1. PbTiO3 in P21/m: DFT (PBEsol) elastic Debye temperature 294.4 K [measured: PbTiO3 (P4mm): Debye temperature 337 K (polycrystal, calorimetric, specific heat)]
2. NaCa2AlS4 in I-42m: HSE06 hybrid DFT (remark: doubtful: it relaxed to a cell whose proportions differ from the given one's by over 8%) elastic Debye temperature 218.8 K
3. Ga4AlAs2Sb3 in Cm: DFT (PBEsol) elastic Debye temperature 286.8 K
4. Lu5InWO12 in P1: DFT (PBEsol) elastic Debye temperature 385.8 K
5. Cs2TlInO4 in P2/m: MACE-MPA-0 (machine-learned potential) elastic Debye temperature 252.7 K
6. Cs2Li2ThO4 in C2/m: HSE06 hybrid DFT elastic Debye temperature 238.3 K
7. Ir2ZnAl in P4/mmm: HSE03 elastic Debye temperature 406.9 K
8. Hg2Pd3 in C2/m: DFT (PBEsol) elastic Debye temperature 211.3 K
9. Rb2SrPb2Se4 in C2/m: PET-MAD-S 1.6 (machine-learned potential) elastic Debye temperature 132.3 K
10. TiAgAl2 in P-6m2: DFT (PBEsol) elastic Debye temperature 453.2 K
11. Sc2SbSe in R-3m: DFT-LDA elastic Debye temperature 356.4 K
12. FePd5 in P-62m: DFT (PBEsol) elastic Debye temperature 327.5 K
13. ScHfTi2O4 in P2/m: DFT (PBEsol) elastic Debye temperature 475.3 K
14. AuScO2 in R-3m: r2SCAN meta-GGA elastic Debye temperature 324.4 K
15. Ba4AsCl5 in Immm: DFT (PBEsol) elastic Debye temperature 185.6 K
16. CsTaTeO6 in P312: DFT (PBEsol) elastic Debye temperature 251.8 K
17. SrAg2S2 in P-3m1: HISS+SOC elastic Debye temperature 270.3 K
18. BaPtInSn2 in Imm2: rev-vdW-DF2 elastic Debye temperature 183.0 K
19. Cs3Ag3P2 in R-3m: DFT (PBEsol) elastic Debye temperature 134.2 K
20. Mg2GeO4 in Imma: PET-OMat-S (machine-learned potential) elastic Debye temperature 692.3 K
21. Ca4As2HI in R-3m: PBEsol+D3 elastic Debye temperature 255.8 K
22. CsRbK2Cl4 in P2/m: BEEF-vdW elastic Debye temperature 179.2 K
23. Li2CaTiO4 in I-42m: LDA+U elastic Debye temperature 504.3 K
24. Li5PS in P4/mmm: vdW-DF-cx elastic Debye temperature 654.5 K
25. SrScZn4 in Pmmm: HSE06 hybrid DFT elastic Debye temperature 271.2 K
26. SnGe3Si6 in Imm2: DFT (PBEsol) elastic Debye temperature 422.2 K
27. alpha-CdSO4: DFT (PBEsol) elastic Debye temperature 342.0 K
28. Mg2Bi2O7 in C2/m: DFT (PBEsol) elastic Debye temperature 277.0 K
29. Ce2N2Te in P-3m1: DFT (PBEsol) elastic Debye temperature 325.5 K
30. SrZrAu2 in P4/mmm: HSE06 hybrid DFT elastic Debye temperature 195.7 K
31. RbAgCdTe2 in I-4m2: DFT (PBEsol) elastic Debye temperature 124.0 K
32. NbGe2 in I4/mmm: r2SCAN meta-GGA elastic Debye temperature 509.3 K